Calculated properties

At the PBEsol level, Nb2HfN (space group P4/nmm) shows a cell volume per atom of 14.7 Å³/atom. According to PBEsol, Pd6Ge2Si (space group P-62m) has a K_0 of 188 GPa. According to LAK, Tl3SeO4F (space group I4/mcm) (lattice fixed to that of K3SeO4F) has a theoretical lowest direct bandgap of 3.307 eV. At the GW (G0W0 from HSE06) level, In2Pb2O5 (space group Immm) shows a theoretical bandgap energy of 2.51 eV. At the MACE-MPA-0 (machine-learned potential) level, NiCoFe6 (space group P-6m2) shows a frequency of the lowest Γ-point optical mode (negative values denote imaginary frequencies) of 31.98 cm-1. At the r2SCAN level, Hg3SnSe4 (space group I-42m) (-1% uniaxial deformation along [100]) shows a cell volume per atom of 31.6 Å³/atom. At the PET-OMAD-S+D3(BJ) (machine-learned potential) level, C29H23OP (space group Cc) (pressure: 1 GPa) shows a cell volume per atom of 9.0 Å³/atom. Measurements on C29H23OP (Cc) at ambient pressure find a volume of 10.57 Å³/atom (273 K, diffraction). At the PBEsol+D3 level, La2SrSe2F4 (space group I4/mmm) shows a formation energy of -3.49 eV atom⁻¹. At the AM05 level, In4BP5 (space group I-4m2) shows a theoretical bandgap energy of 0.23 eV. At the r2SCAN level, HgPbTe2 (space group C2/m) (-2.4% (010) biaxial strain) shows a unit cell dimension a of 7.478 angstrom, a lattice parameter b of 14.13 angstrom, a unit cell dimension c of 7.488 angstrom, a ρ of 8.778 g/cm3, a mean NN distance of 2.967 angstrom and a shortest Te–neighbor distance in the first coordination shell of 2.905 angstrom. According to HSE06, CoNa2F2Cl2 (space group C2/m) (90° magnetic spiral) has a largest on-site spin moment of 2.707 Bohr magnetons. At the MS2 level, TlAgMnSnCl6 (space group R3) shows a m_e* of 0.92 m₀.